DFT results

tetragonal MnAl4 (space group I4/m, tetragonal); PBEsol; volume: 14 Å³/atom
monoclinic PbZrSn2O7 (space group P21/m, monoclinic); HSE06; volume: 14 Å³/atom
orthorhombic TiCoNiCu (space group Pmmm, orthorhombic); HSE06; volume: 12 Å³/atom
TaZnAl2 (space group I4/mmm); MS2; volume: 15 Å³/atom
RbAgC2 (space group P4/mmm); rSCAN; volume: 27 Å³/atom
rhombohedral CdS (space group R3m, rhombohedral), at 6 GPa; PBEsol; volume: 23 Å³/atom [experimental value: CdS (F-43m) at ambient pressure: volume 24.81 Å³/atom (diffraction)]
orthorhombic ZrNiAs (space group Cmcm, orthorhombic), -1.6% isotropic strain within the (001) plane; rev-vdW-DF2; volume: 17 Å³/atom
orthorhombic Sr4AuHg3 (space group Pmm2, orthorhombic); vdW-DF2; volume: 34 Å³/atom
orthorhombic CrRuP (space group Pnma, orthorhombic), +0.8% isotropic strain within the (001) plane; r2SCAN; volume: 14 Å³/atom
rhombohedral La2Mn17 (space group R-3m, rhombohedral); PBEsol (remark: doubtful); volume: 13 Å³/atom
tetragonal HgInGa4S8 (space group P-42m, tetragonal); PET-MAD-S 1.6 (machine-learned potential) (remark: doubtful: it relaxed to a cell whose proportions differ from the given one's by over 8%); volume: 23 Å³/atom
monoclinic Cu2Sn2Te3 (space group P21/c, monoclinic); rev-vdW-DF2; volume: 25 Å³/atom
Mg3Cu2Zn2P4 (space group P-3m1), -2.4% uniaxial strain along [11-20]; PBEsol; volume: 16 Å³/atom
La2Co2ZnCd (space group P-3m1); PBEsol; volume: 21 Å³/atom
trigonal Zr3Co2NiSi3 (space group P3m1, trigonal); MACE-MPA-0 (machine-learned potential); volume: 17 Å³/atom
In2GaTeSe2 (space group Cm); r2SCAN+D3(BJ); volume: 30 Å³/atom